Simulation summary

We ran r2SCAN on N<sub>5</sub>Zr<sub>6</sub> (C2/m) and found that its unscreened plasma energy ħω_pl is 3.8 eV, its RMS Fermi speed is 0.45 ×10⁶ m/s, its total DOS at the Fermi level (both spins) is 0.36 per eV per atom, its electron-phonon interaction constant λ<sub>el</sub>-ph is 0.58, its transport electron-phonon coupling constant is 0.61 and its energy below which phonons contribute 50% of the transport coupling constant λ<sub>tr</sub> is 27 meV.
When As<sub>2</sub>CoLaNi (P4/nmm) is calculated with r2SCAN, the unscreened plasma energy ħω_pl is 3.9 eV, the RMS Fermi speed is 0.44 ×10⁶ m/s, the total DOS at the Fermi level (both spins) is 0.49 per eV per atom, the electron-phonon interaction constant λ<sub>el</sub>-ph is 0.46, the transport electron-phonon coupling constant is 0.52 and the energy below which phonons contribute 50% of the transport coupling constant λ<sub>tr</sub> is 11 meV.
We ran r2SCAN on PTi<sub>2</sub> (P-62m) and found that its unscreened plasma energy ħω_pl is 2.3 eV, its RMS Fermi speed is 0.20 ×10⁶ m/s, its Allen–Dynes logarithmically averaged phonon energy is 24 meV, its α²F(ω)/ω-weighted RMS phonon energy is 27 meV, its electron-phonon coupling constant λ times mean square phonon energy is 480 meV² and its phonon energy ħω where cumulative λ(ω) reaches λ/2 is 23 meV.
When Pd<sub>2</sub>SiSnSr (P4/nmm) is calculated with r2SCAN, the unscreened plasma energy ħω_pl is 4.8 eV, the RMS Fermi speed is 0.63 ×10⁶ m/s, the total DOS at the Fermi level (both spins) is 0.45 per eV per atom, the electron-phonon interaction constant λ<sub>el</sub>-ph is 0.67, the transport electron-phonon coupling constant is 0.76 and the energy below which phonons contribute 50% of the transport coupling constant λ<sub>tr</sub> is 8.0 meV.
We ran r2SCAN on Al<sub>4</sub>Au<sub>3</sub>PdSr<sub>2</sub> (P-4m2) and found that its plasma frequency along the a axis is 5.3 eV and its plasma frequency ω<sub>p</sub> along c is 3.6 eV.
When BiIn<sub>3</sub>Te<sub>2</sub> (I4/mmm) is calculated with r2SCAN, the unscreened plasma energy ħω_pl is 5.7 eV, the RMS Fermi speed is 1.05 ×10⁶ m/s, the Allen–Dynes logarithmically averaged phonon energy is 8.0 meV, the α²F(ω)/ω-weighted RMS phonon energy is 9.2 meV, the electron-phonon coupling constant λ times mean square phonon energy is 52 meV² and the phonon energy ħω where cumulative λ(ω) reaches λ/2 is 9.2 meV.
We ran r2SCAN on Hf2Al (I4/mcm) and found that its unscreened plasma energy ħω_pl is 3.7 eV, its RMS Fermi speed is 0.34 ×10⁶ m/s, its total DOS at the Fermi level (both spins) is 0.92 per eV per atom, its electron-phonon interaction constant λ<sub>el</sub>-ph is 0.55, its transport electron-phonon coupling constant is 0.61 and its energy below which phonons contribute 50% of the transport coupling constant λ<sub>tr</sub> is 11 meV.
When beta1-NiZn (P4/mmm) is calculated with r2SCAN, the plasma frequency along the a axis is 5.5 eV and the plasma frequency ω<sub>p</sub> along c is 8.0 eV.
When Al<sub>2</sub>Li<sub>3</sub> (R-3m) is calculated with r2SCAN, the plasma frequency along the a axis is 5.4 eV and the plasma frequency ω<sub>p</sub> along c is 5.2 eV.
We ran r2SCAN on GeRh<sub>2</sub> (Pnma) and found that its plasma frequency along the a axis is 2.8 eV, its plasma energy ħω_p in the b direction is 2.8 eV and its plasma frequency ω<sub>p</sub> along c is 3.3 eV.
We ran r2SCAN on AuCuSn (I4/mmm) and found that its unscreened plasma energy ħω_pl is 7.4 eV, its RMS Fermi speed is 1.14 ×10⁶ m/s, its total DOS at the Fermi level (both spins) is 0.29 per eV per atom, its electron-phonon interaction constant λ<sub>el</sub>-ph is 0.47, its transport electron-phonon coupling constant is 0.49 and its energy below which phonons contribute 50% of the transport coupling constant λ<sub>tr</sub> is 7.0 meV.
In experiments on Si2Ta (P6222), the plasma energy is 2.6 eV (Drude fit to optical constants). We ran r2SCAN on Si<sub>2</sub>Ta (I4/mmm) and found that its unscreened plasma energy ħω_pl is 5.9 eV, its RMS Fermi speed is 0.86 ×10⁶ m/s, its total DOS at the Fermi level (both spins) is 0.26 per eV per atom, its electron-phonon interaction constant λ<sub>el</sub>-ph is 0.31, its transport electron-phonon coupling constant is 0.32 and its energy below which phonons contribute 50% of the transport coupling constant λ<sub>tr</sub> is 31 meV.
As measured, B2CLuNi2 (I4/mmm) has a plasma energy of 4 eV (single crystal). When B<sub>2</sub>CLuNi<sub>2</sub> (I4/mmm) is calculated with r2SCAN, the unscreened plasma energy ħω_pl is 4.8 eV, the RMS Fermi speed is 0.40 ×10⁶ m/s, the Allen–Dynes logarithmically averaged phonon energy is 23 meV, the α²F(ω)/ω-weighted RMS phonon energy is 38 meV, the electron-phonon coupling constant λ times mean square phonon energy is 1600 meV² and the phonon energy ħω where cumulative λ(ω) reaches λ/2 is 19 meV.
We ran r2SCAN on YZnSn (P63/mmc) and found that its plasma frequency along the a axis is 2.4 eV and its plasma frequency ω<sub>p</sub> along c is 1.6 eV.
When MnNi<sub>7</sub> (Fm-3m) is calculated with PBEsol, the plasma frequency of the majority-spin carriers is 4.3 eV, the majority-spin density of states at the Fermi level is 0.22 per eV per atom, the λ (majority spin) is 0.072, the λ<sub>tr</sub> (majority spin) is 0.074, the ħω_p (minority spin) is 3.4 eV and the N(E<sub>F</sub>) for minority spin is 0.92 per eV per atom.
We ran r2SCAN on IrSiZr (Pnma) and found that its plasma frequency along the a axis is 2.4 eV, its plasma energy ħω_p in the b direction is 2.9 eV and its plasma frequency ω<sub>p</sub> along c is 3.4 eV.